- Cs2TlNiO4 in I-4: r²SCAN+U maximum local moment m_max 1.89 μ_B, magnetisation μ0M 0.00 T, ferromagnetic stabilization energy relative to the lowest competing magnetic order -2 meV per magnetic atom
- MnCr2O7 in R-3: r²SCAN+U maximum local moment m_max 4.04 μ_B, magnetisation μ0M 0.00 T, ferromagnetic stabilization energy relative to the lowest competing magnetic order -1 meV per magnetic atom
- AgCuF4 in P21/c: r2SCAN maximum local moment m_max 0.68 μ_B, magnetisation μ0M 0.00 T, ferromagnetic stabilization energy relative to the lowest competing magnetic order -30 meV per magnetic atom
- MnCo2PdN in P42/mmc: r2SCAN maximum local moment m_max 3.18 μ_B, magnetisation μ0M 1.53 T, modulus of the electron spin polarization P(EF) 49 %, ferromagnetic stabilization energy relative to the lowest competing magnetic order 55 meV per magnetic atom
- BeMnF4 in I41/amd: r2SCAN maximum local moment m_max 4.31 μ_B, magnetisation μ0M 0.00 T, ferromagnetic stabilization energy relative to the lowest competing magnetic order -6 meV per magnetic atom
- GdIrPb in P-62m: r2SCAN maximum local moment m_max 7.08 μ_B, magnetisation μ0M 1.25 T, modulus of the electron spin polarization P(EF) 21 %, ferromagnetic stabilization energy relative to the lowest competing magnetic order 0.0 meV per magnetic atom
- ZnNiMn2F8 in Immm: PBE maximum local moment m_max 4.15 μ_B, magnetisation μ0M 0.61 T, ferromagnetic stabilization energy relative to the lowest competing magnetic order -67 meV per magnetic atom
- Sr2MnCrO6 in Fm-3m: r²SCAN+U maximum local moment m_max 2.47 μ_B, magnetisation μ0M 0.11 T, modulus of the electron spin polarization P(EF) 100 %, ferromagnetic stabilization energy relative to the lowest competing magnetic order -96 meV per magnetic atom
- AgNiF3 in Cmcm: r²SCAN+U maximum local moment m_max 1.74 μ_B, magnetisation μ0M 0.00 T, ferromagnetic stabilization energy relative to the lowest competing magnetic order -13.7 meV per magnetic atom
- NiTcF6 in Pn-3: r²SCAN+U maximum local moment m_max 1.75 μ_B, magnetisation μ0M 0.11 T, ferromagnetic stabilization energy relative to the lowest competing magnetic order -9 meV per magnetic atom
- CsCoO(BO3) in P1: r²SCAN+U maximum local moment m_max 2.90 μ_B, magnetisation μ0M 0.00 T, ferromagnetic stabilization energy relative to the lowest competing magnetic order -22 meV per magnetic atom
- BaNiSi2O6 in C2/c: r²SCAN+U maximum local moment m_max 1.73 μ_B, magnetisation μ0M 0.00 T, ferromagnetic stabilization energy relative to the lowest competing magnetic order -1 meV per magnetic atom
- Fe3VO6 in C2/m: r²SCAN+U maximum local moment m_max 3.96 μ_B, magnetisation μ0M 0.21 T, ferromagnetic stabilization energy relative to the lowest competing magnetic order -142.2 meV per magnetic atom
- LiCo5 in C2/m: PBE maximum local moment m_max 1.80 μ_B, magnetisation μ0M 1.49 T, modulus of the electron spin polarization P(EF) 70 %, ferromagnetic stabilization energy relative to the lowest competing magnetic order 132 meV per magnetic atom
- PrMgNi4H4 in Pmn21: r2SCAN (remark: 4f moments left out) maximum local moment m_max 0.35 μ_B, magnetisation μ0M 0.00 T, modulus of the electron spin polarization P(EF) 0.0 %, ferromagnetic stabilization energy relative to the lowest competing magnetic order -7 meV per magnetic atom
- TiCrAs in I4/mmm: r2SCAN maximum local moment m_max 2.70 μ_B, magnetisation μ0M 0.00 T, modulus of the electron spin polarization P(EF) 0.0 %, ferromagnetic stabilization energy relative to the lowest competing magnetic order -230 meV per magnetic atom
- ErS2 in I4/mcm: r2SCAN (remark: 4f moments left out; the magnetic order is undecided) maximum local moment m_max 0.09 μ_B, magnetisation μ0M 0.05 T, modulus of the electron spin polarization P(EF) 17 %, ferromagnetic stabilization energy relative to the lowest competing magnetic order 1 meV per magnetic atom
- Ti2I3Cl3 in Cm: r²SCAN+U (remark: the magnetic order is undecided) maximum local moment m_max 0.87 μ_B, magnetisation μ0M 0.09 T, ferromagnetic stabilization energy relative to the lowest competing magnetic order 0.0 meV per magnetic atom
- LiCoAsO4 in P21/c: HSE06 maximum local moment m_max 2.63 μ_B, magnetisation μ0M 0.00 T, ferromagnetic stabilization energy relative to the lowest competing magnetic order -17 meV per magnetic atom
- Mn2F5 in P-1: r²SCAN+U+rVV10 maximum local moment m_max 4.10 μ_B, magnetisation μ0M 0.00 T, ferromagnetic stabilization energy relative to the lowest competing magnetic order -6 meV per magnetic atom
- TlCuMnS2 in Cccm: r2SCAN maximum local moment m_max 3.85 μ_B, magnetisation μ0M 0.00 T, ferromagnetic stabilization energy relative to the lowest competing magnetic order -316 meV per magnetic atom
- Cr4NiSb5 in C2: r2SCAN maximum local moment m_max 3.33 μ_B, magnetisation μ0M 0.00 T, modulus of the electron spin polarization P(EF) 0.0 %, ferromagnetic stabilization energy relative to the lowest competing magnetic order -7 meV per magnetic atom
- GdRu4Ge4Sb2 in I-42m: r2SCAN maximum local moment m_max 7.06 μ_B, magnetisation μ0M 0.00 T, modulus of the electron spin polarization P(EF) 0.0 %, ferromagnetic stabilization energy relative to the lowest competing magnetic order -1 meV per magnetic atom
- GdRh3Si2 in Imma: r2SCAN maximum local moment m_max 7.07 μ_B, magnetisation μ0M 0.87 T, modulus of the electron spin polarization P(EF) 3 %, ferromagnetic stabilization energy relative to the lowest competing magnetic order 6 meV per magnetic atom
- SrMnO3 in Pnma: r2SCAN maximum local moment m_max 2.39 μ_B, magnetisation μ0M 0.00 T, ferromagnetic stabilization energy relative to the lowest competing magnetic order -143 meV per magnetic atom; vs experimental value: SrMnO3 (Pm-3m): ordered moment = 2.6 μB (for Mn, 77 K, neutron diffraction)
- Cr3O8 in P-1: r2SCAN maximum local moment m_max 1.55 μ_B, magnetisation μ0M 0.00 T, ferromagnetic stabilization energy relative to the lowest competing magnetic order -12 meV per magnetic atom
- Fe4B6O13 in P63mc: r²SCAN+U (remark: the magnetic order is undecided) maximum local moment m_max 3.41 μ_B, magnetisation μ0M 0.47 T, ferromagnetic stabilization energy relative to the lowest competing magnetic order -2 meV per magnetic atom
- Ba2La2Cu2ZnSiO10 in Cc: r2SCAN maximum local moment m_max 0.53 μ_B, magnetisation μ0M 0.00 T, ferromagnetic stabilization energy relative to the lowest competing magnetic order -103.5 meV per magnetic atom
- CeNpO4 in Fd-3m: r²SCAN+U maximum local moment m_max 2.62 μ_B, magnetisation μ0M 0.44 T, ferromagnetic stabilization energy relative to the lowest competing magnetic order 8 meV per magnetic atom
- BaRhSb in P-6m2: r2SCAN maximum local moment m_max 0.21 μ_B, magnetisation μ0M 0.05 T, modulus of the electron spin polarization P(EF) 8 %, ferromagnetic stabilization energy relative to the lowest competing magnetic order 4 meV per magnetic atom
- RuV2O6 in P42/mnm: r2SCAN maximum local moment m_max 0.78 μ_B, magnetisation μ0M 0.00 T, modulus of the electron spin polarization P(EF) 100 %
- Sr2Ni3Sn3O12 in C2: r2SCAN maximum local moment m_max 1.63 μ_B, magnetisation μ0M 0.00 T, ferromagnetic stabilization energy relative to the lowest competing magnetic order -2 meV per magnetic atom